First-principles data

| crystal | space group | system | method | result | experiment |
|---|---|---|---|---|---|
| monoclinic zirconium triselenide (ZrSe3) | No. 11 | temperature: 300 | Boltzmann equation in r2SCAN+rVV10 | isotropic average of the lattice thermal conductivity tensor at 300 K (Boltzmann transport, r2SCAN meta-GGA) 4.44 W/(m K); κ_lat along the lowest-conductivity axis (T = 300 K, r2SCAN+rVV10) 0.93 W/(m K); κL,max/κL,min at 300 K (r2SCAN, BTE) 8.47; mean relative phonon linewidth at 300 K (dispersion-corrected r2SCAN) 2.2 %; wave-like tunneling fraction of the lattice thermal conductivity at 300 K from the Boltzmann transport equation with r2SCAN 2.00 % | thermal conductivity 5.4 W/(m K) (polycrystal, 82% dense, 300 K, PPMS) |
| tetragonal Ga4GeSb2Se | No. 82 | temperature: 300 | Boltzmann equation in r2SCAN | isotropic average of the lattice thermal conductivity tensor at 300 K (Boltzmann transport, r2SCAN meta-GGA) 10.05 W/(m K); lattice contribution to the thermal conductivity along the least conducting axis at 300 K, calculated by solving the BTE with the r²SCAN functional 9.20 W/(m K); κL,max/κL,min at 300 K (r2SCAN, BTE) 1.14; average frequency-normalised phonon linewidth at 300 K (Boltzmann transport, r2SCAN) 0.92 %; wave-like tunneling fraction of the lattice thermal conductivity at 300 K from the Boltzmann transport equation with r2SCAN 0.87 % | - |
| rhombohedral Ca3SnSe4 | No. 166 | temperature: 300 | Boltzmann equation in r2SCAN | isotropic average of the lattice thermal conductivity tensor at 300 K (Boltzmann transport, r2SCAN meta-GGA) 1.59 W/(m K); lattice contribution to the thermal conductivity along the least conducting axis at 300 K, calculated by solving the BTE with the r²SCAN functional 1.35 W/(m K); κL,max/κL,min at 300 K (r2SCAN, BTE) 1.27; average frequency-normalised phonon linewidth at 300 K (Boltzmann transport, r2SCAN) 4.75 %; wave-like tunneling fraction of the lattice thermal conductivity at 300 K from the Boltzmann transport equation with r2SCAN 18.52 % | - |
| monoclinic PbZrO4 | No. 13 | temperature: 300, grain: 20 | Boltzmann equation in r2SCAN | isotropic average of the lattice thermal conductivity tensor at 300 K (Boltzmann transport, r2SCAN meta-GGA) 9.09 W/(m K); lattice contribution to the thermal conductivity along the least conducting axis at 300 K, calculated by solving the BTE with the r²SCAN functional 6.97 W/(m K); κL,max/κL,min at 300 K (r2SCAN, BTE) 1.53; average frequency-normalised phonon linewidth at 300 K (Boltzmann transport, r2SCAN) 1.73 %; wave-like tunneling fraction of the lattice thermal conductivity at 300 K from the Boltzmann transport equation with r2SCAN 4.01 %; direction-averaged κL (r2SCAN, 300 K, 20 nm grains) 3.65 W/(m K) | - |
| orthorhombic InGa4Sb5 | No. 44 | temperature: 300 | Boltzmann equation in r2SCAN | isotropic average of the lattice thermal conductivity tensor at 300 K (Boltzmann transport, r2SCAN meta-GGA) 16.21 W/(m K); lattice contribution to the thermal conductivity along the least conducting axis at 300 K, calculated by solving the BTE with the r²SCAN functional 14.12 W/(m K); κL,max/κL,min at 300 K (r2SCAN, BTE) 1.34; average frequency-normalised phonon linewidth at 300 K (Boltzmann transport, r2SCAN) 0.57 %; wave-like tunneling fraction of the lattice thermal conductivity at 300 K from the Boltzmann transport equation with r2SCAN 0.82 % | Ga0.8In0.2Sb (alloy, F-43m): thermal conductivity 0.068 W/(cm K) (polycrystal, 300 K) |
| tetragonal Cu2CdSiSe4 | No. 121 | temperature: 300 | Boltzmann equation in r2SCAN | isotropic average of the lattice thermal conductivity tensor at 300 K (Boltzmann transport, r2SCAN meta-GGA) 3.37 W/(m K); lattice contribution to the thermal conductivity along the least conducting axis at 300 K, calculated by solving the BTE with the r²SCAN functional 3.07 W/(m K); κL,max/κL,min at 300 K (r2SCAN, BTE) 1.15; average frequency-normalised phonon linewidth at 300 K (Boltzmann transport, r2SCAN) 3.70 %; wave-like tunneling fraction of the lattice thermal conductivity at 300 K from the Boltzmann transport equation with r2SCAN 3.42 % | - |
| CsCuZrS3 | Cmcm | temperature: 300 | Boltzmann equation in r2SCAN+rVV10 | isotropic average of the lattice thermal conductivity tensor at 300 K (Boltzmann transport, r2SCAN meta-GGA) 3.11 W/(m K); lattice contribution to the thermal conductivity along the least conducting axis at 300 K, calculated by solving the BTE with the r²SCAN functional 1.15 W/(m K); κL,max/κL,min at 300 K (r2SCAN, BTE) 4.15; mean relative phonon linewidth at 300 K (dispersion-corrected r2SCAN) 2.6 %; relative coherence contribution to the lattice thermal conductivity at 300 K (dispersion-corrected r2SCAN) 5.84 % | - |
| orthorhombic AgMg2InS4 | No. 31 | temperature: 300 | Boltzmann equation in r2SCAN | isotropic average of the lattice thermal conductivity tensor at 300 K (Boltzmann transport, r2SCAN meta-GGA) 2.56 W/(m K); minimum over directions of the r2SCAN lattice thermal conductivity (LTC) at 300 K 2.16 W/(m K); κL,max/κL,min at 300 K (r2SCAN, BTE) 1.37; average frequency-normalised phonon linewidth at 300 K (Boltzmann transport, r2SCAN) 2.24 %; wave-like tunneling fraction of the lattice thermal conductivity at 300 K from the Boltzmann transport equation with r2SCAN 5.73 % | - |
| Cd4ZnS5 | I-4 | temperature: 300 | Boltzmann equation in r2SCAN | isotropic average of the lattice thermal conductivity tensor at 300 K (Boltzmann transport, r2SCAN meta-GGA) 8.76 W/(m K); minimum over directions of the r2SCAN lattice thermal conductivity (LTC) at 300 K 7.70 W/(m K); maximum-to-minimum directional phonon thermal conductivity ratio at 300 K from the r²SCAN functional 1.21; r2SCAN average phonon linewidth-to-frequency ratio at 300 K 0.9 %; wave-like tunneling fraction of the lattice thermal conductivity at 300 K from the Boltzmann transport equation with r2SCAN 1.03 % | - |
| GaAl2N3 | Cmc21 | temperature: 300 | Boltzmann equation in r2SCAN | isotropic average of the lattice thermal conductivity tensor at 300 K (Boltzmann transport, r2SCAN meta-GGA) 111.78 W/(m K); minimum over directions of the r2SCAN lattice thermal conductivity (LTC) at 300 K 103.86 W/(m K); maximum-to-minimum directional phonon thermal conductivity ratio at 300 K from the r²SCAN functional 1.14; r2SCAN average phonon linewidth-to-frequency ratio at 300 K 0.3 %; wave-like tunneling fraction of the lattice thermal conductivity at 300 K from the Boltzmann transport equation with r2SCAN 0.17 % | - |
| TiSn4O10 | P-421m | temperature: 300 | Boltzmann equation in r2SCAN | isotropic average of the lattice thermal conductivity tensor at 300 K (Boltzmann transport, r2SCAN meta-GGA) 6.14 W/(m K); minimum over directions of the r2SCAN lattice thermal conductivity (LTC) at 300 K 4.64 W/(m K); κL,max/κL,min at 300 K (r2SCAN, BTE) 1.48; average frequency-normalised phonon linewidth at 300 K (Boltzmann transport, r2SCAN) 3.23 %; wave-like tunneling fraction of the lattice thermal conductivity at 300 K from the Boltzmann transport equation with r2SCAN 15.65 % | - |
| trigonal NdPdCl | No. 164 | temperature: 300 | Boltzmann equation in r2SCAN+rVV10 | isotropic average of the lattice thermal conductivity tensor at 300 K (Boltzmann transport, r2SCAN meta-GGA) 1.55 W/(m K); lattice contribution to the thermal conductivity along the least conducting axis at 300 K, calculated by solving the BTE with the r²SCAN functional 0.53 W/(m K); r2SCAN+rVV10 anisotropy ratio (max/min) of the lattice thermal conductivity at 300 K 3.86; mean relative phonon linewidth at 300 K (dispersion-corrected r2SCAN) 3.1 %; wave-like tunneling fraction of the lattice thermal conductivity at 300 K from the Boltzmann transport equation with r2SCAN 8.00 % | - |